DFT results

ε-FeSi, +1.6% strain along [111], no Poisson relaxation
functional: DFT (PBE)
remark: doubtful: the gap is so narrow that the bands may be crossed or inverted
calculated VBM–CBM gap: 0.14 eV
measured: unstrained FeSi (B20 cubic chiral, P213): band gap = 0.06 eV (single crystal, electrical resistivity)

SnHfS4 in P3m1, No. 156, lattice fixed to that of SnPtS4
functional: HSE06@PBE
calculated smallest direct gap: 2.343 eV